Within HSE06+D3(BJ), C40H24S2 (space group P-1) (P = 1 GPa) is found to have a computed min. direct gap of 1.117 eV. When C40H24S2 (P-1) is measured, the optical gap is 1.81 eV (film, UV-vis absorption onset).

Within hybrid DFT (HSE06), Y3GaO6 (space group Cmc21) (at 5 GPa) is found to have a computed min. direct gap of 5.663 eV and a median energy of optical excitations of 11.14 eV. Experiment gives Y3GaO6 (Cmc21) at ambient pressure a band gap of 5.49 eV (powder, UV-visible absorption).

Within sX-LDA, PbCdSe2 (space group Pmmn) is found to have a computed min. direct gap of 1.171 eV.

Within HSE06+D3(BJ), CaS2C2O6Cl6 (space group R-3) is found to have a computed min. direct gap of 6.400 eV.

Cs3Ag2I (space group P4/mmm) was studied in hybrid DFT (HSE06), where its computed min. direct gap equals 1.296 eV.

Within DFT-PBEsol, NaAlSe2 (space group I-42d) (-1.6% strain applied along the [110] axis) is found to have a computed min. direct gap of 2.524 eV.

β-SnS ((010) in-plane biaxial strain of -2%) was studied in hybrid DFT (HSE06), where its computed min. direct gap equals 1.221 eV and its hole effective mass (harmonic mean over directions) equals 0.124 mₑ. Measurements on unstrained SnS (orthorhombic, Pnma) find a smallest direct gap of 1.3 eV (approximate) and a hole mass of 0.95 m_e (density-of-states).

Cd4Hg2SeTe5 (space group Cm) was studied in M08-HX, where its computed min. direct gap equals 3.107 eV.